First-principles data

## BiCuGe2O6 [C2/c, monoclinic]
r2SCAN results
calculated bandgap energy: 1.54 eV

## MgPt5Au2 [I4/mmm, tetragonal]
HSE06 results
calculated bandgap energy: 0.00 eV

## LaTmS3 [P21/m]
HSE06 results
remark: 4f levels left out
calculated bandgap energy: 1.48 eV
expt.: LaTmS3 (Pnma): band gap 1.6 eV (diffuse reflectance)

## antifluorite Li5FeO4
HSE06 results
calculated bandgap energy: 4.54 eV

## Sc7PS5 [Cmcm, orthorhombic]
HSE06 results
calculated bandgap energy: 0.00 eV

## CaReO3 [Imm2, orthorhombic]
HSE06 results
calculated bandgap energy: 2.32 eV

## Br2F5 [P-1, triclinic]
HSE06 results
calculated bandgap energy: 2.47 eV

## AgPt2S4 [Fd-3m, cubic]
HSE06 results
calculated bandgap energy: 0.00 eV

## Ba3S2 [R-3m, rhombohedral]
r2SCAN+rVV10 results
calculated bandgap energy: 0.00 eV

## BaV2(P2O7)2 [C2/c, monoclinic]
r2SCAN+U results
calculated bandgap energy: 1.52 eV

## Fe8Si2B3 [Pmmn, orthorhombic]
r2SCAN results
calculated bandgap energy: 0.00 eV

## InGa2Br8 [C2/m]
HSE06 results
calculated bandgap energy: 0.89 eV

## Ti8PdSn2 [C2/m]
r2SCAN results
calculated bandgap energy: 0.00 eV

## K2NaTlO3 [P21/c, monoclinic]
HSE06 results
calculated bandgap energy: 2.66 eV

## BaCaTe2 [P63/mmc]
HSE06 results
calculated bandgap energy: 2.03 eV

## CaPb2As2 [R-3m, rhombohedral]
HSE06 results
calculated bandgap energy: 0.00 eV